Calculated properties

| crystal | symmetry | experiment | theory | volume [Å³ per atom] |
|---|---|---|---|---|
| HgO | P3₂21 | HgO (Imm2): volume = 16.13 Å³/atom (diffraction) | MS-B86bl | 20 |
| RbIrSe2 | R3m | - | PBEsol | 24 |
| AlGa₃NSb₃ | Pmm2 | - | PBEsol | 23 |
| Ga₂InAlN₃As | Cm | - | HSE06 | 14 |